compound & symmetry & system & method & remark & result & experimental value \\
\hline
orthorhombic InYAl$_{2}$N$_{4}$ & Pmm2 & - & LDA & doubtful: it includes the strain energy of another functional's geometry & E$_{form}$ -1.14 eV/atom & - \\
hexagonal vanadium nitride & P6$_{3}$/mmc & relaxed from P63/mmc & RPBE & - & D(E) averaged from about 0.2 eV below to about 0.2 eV above E$_{F}$ 0.390 states/eV per atom & - \\
hexagonal LaY & P6$_{3}$/mmc & under 4 GPa & PET-MAD-S 1.6 (machine-learned potential) & - & volume per atom 31.7 A^3/atom & - \\
orthorhombic WSnS$_{4}$ & Imma & (001) in-plane biaxial strain of -3%, no out-of-plane cell relaxation & MACE-MPA-0 (machine-learned potential) & - & elastic strain energy 14.86 meV atom⁻¹; mean in-plane stress σ$_{∥}$ (positive = tensile) -3.917 GPa & - \\
SnSb$_{2}$S$_{2}$Te$_{2}$ & - & 2D slab & HSE06@PBE & doubtful: the step to a band edge, which was taken from another method's bands, may not hold here & theoretical E$_{g}$^dir 0.451 eV & - \\
Sc3AlN4 & P-6m2 & - & LDA & - & theoretical energy band gap 0.87 eV & - \\
α-LiAlO2 & R-3m & -1.2% biaxial strain in the (0001) plane & PBE & - & static dielectric constant κ 11.9 & - \\
tetragonal YScInN$_{3}$ & I4mm & (100) in-plane biaxial strain of -1% & HSE03 & - & theoretical E$_{g}$^dir 1.481 eV & - \\
orthorhombic Ru$_{2}$CoAg & Pmmm & - & MACE-MPA-0 (machine-learned potential) & - & volume per atom 14.2 A^3/atom & - \\
trigonal HgCd$_{3}$S$_{4}$ & P3m1 & lattice fixed to that of HgZn$_{3}$S$_{4}$ & PBE+D3(BJ) & - & m$_{h}$* (harmonic average over directions) 0.292 m0 & - \\
tetragonal SrFeCO$_{2}$ & P4/mmm & - & PBEsol & - & cell length a 3.988 Å; unit-cell edge length c 3.617 Å; mass per unit volume 5.413 g/cm³; average nearest-neighbor distance ⟨d$_{NN}$⟩ 2.059 Å; distance from strontium to the closest atom in its first coordination shell 2.692 Å; distance from Sr to its farthest first-shell neighbor 2.820 Å & - \\
cubic Sn$_{5}$Si$_{3}$ & P$\bar{4}$3m & - & RPBE & - & volume per atom 30.8 A^3/atom & - \\
cubic NbW & Pm$\bar{3}$m & - & PBE & - & bulk modulus B$_{0}$ 233 GPa & - \\
trigonal Hf$_{2}$N$_{2}$S & P$\bar{3}$m1 & - & r²SCAN & doubtful: it includes the strain energy of another functional's geometry & relative energy vs. the P63/mmc polymorph 16.77 meV atom⁻¹ & - \\
ZnMnSeS & P3m1 & -0.8% biaxial strain in the (0001) plane & PBE & - & out-of-plane strain ε$_{⊥}$ for the (0001) orientation 0.639 % & - \\
CuAu-type NbIr & - & - & PBE & - & in-plane ρλ product 5.781 10⁻¹⁶ Ω m²; c-axis resistivity–mean free path product 6.293 10⁻¹⁶ Ω m² & - \\
orthorhombic Ag$_{3}$Sn & - & (010) in-plane biaxial strain of +3% & PBEsol & - & volume per atom 18.8 A^3/atom & unstrained Ag3Sn (Pmmn): volume = 18.49 Å³/atom (diffraction) \\
cubic perovskite BaMoO$_{3}$ & Pm$\bar{3}$m & - & SCAN & - & D(E) averaged from about 0.2 eV below to about 0.2 eV above E$_{F}$ 0.384 states/eV per atom & - \\
δ-tungsten carbide & - & under 12 GPa & r²SCAN & - & volume per atom 10.1 A^3/atom & WC (P-6m2) at ambient pressure: volume = 10.38 Å³/atom (300 K, diffraction) \\
orthorhombic Co$_{2}$AlO$_{4}$ & Imma & - & SevenNet-0 (machine-learned potential) & not the ground state & volume per atom 10.2 A^3/atom & - \\
tetragonal Ge$_{3}$Si & P$\bar{4}$m2 & -1.5% [100] uniaxial strain & GFN1-xTB (tight binding) & without LO-TO splitting & highest-frequency Γ mode without LO–TO splitting 327 cm-1 & - \\
monoclinic WMoN$_{2}$ & C2/m & ε = +2.4% along [010], all other strain components zero & PBEsol & - & D(E) averaged from about 0.4 eV below to about 0.4 eV above E$_{F}$ 0.455 states/eV per atom; elastic strain energy 10.76 meV atom⁻¹; stress along the uniaxial loading direction (positive for tension) 14.45 GPa & - \\
In3Ag5O4 & Cm & - & r²SCAN & doubtful: it includes the strain energy of another functional's geometry & E$_{form}$ -0.32 eV/atom & - \\
tetragonal CdHgS$_{2}$ & P$\bar{4}$m2 & - & PBE & without LO-TO splitting & highest-frequency Γ mode without LO–TO splitting 271 cm-1 & - \\
Li3Ag & Fm-3m & +2.4% biaxial strain in the (001) plane & BLYP & - & wavenumber of the lowest-lying optical phonon at the Brillouin zone centre (negative if imaginary) 157.1 cm-1 & - \\
tetragonal nickel oxide & P4$_{2}$/mmc & - & PBE & - & volume per atom 10.1 A^3/atom & NiO (Fm-3m): volume = 9.08 Å³/atom (diffraction) \\
rhombohedral yttrium oxide & R$\bar{3}$c & (11$\bar{2}$0) in-plane biaxial strain of -0.8% & WC & - & electron effective mass 0.49 m0 & - \\
rhombohedral thallium arsenic selenide & R3m & - & r²SCAN & - & wavenumber of the lowest-lying optical phonon at the Brillouin zone centre (negative if imaginary) 18.97 cm-1 & - \\
cubic cesium hexachloroplatinate & Fm$\bar{3}$m & +1.5% [001] uniaxial strain & r²SCAN & without LO-TO splitting & highest-frequency Γ mode without LO–TO splitting 331 cm-1 & unstrained Cs2PtCl6 (Fm-3m): highest zone-centre phonon = 335 cm⁻¹ (powder, Raman) \\
Ni9Pt2Pd & P4/mmm & - & revTPSS & doubtful: it includes the strain energy of another functional's geometry & E$_{form}$ -0.01 eV/atom & - \\
CuAl2-type Ta$_{2}$Ni & - & - & TPSS & doubtful: it includes the strain energy of another functional's geometry & E$_{form}$ -0.23 eV/atom & - \\
moncheite (platinum ditelluride) & - & - & r2SCAN+D3(BJ) & - & wavenumber of the lowest-lying optical phonon at the Brillouin zone centre (negative if imaginary) 105.2 cm-1 & - \\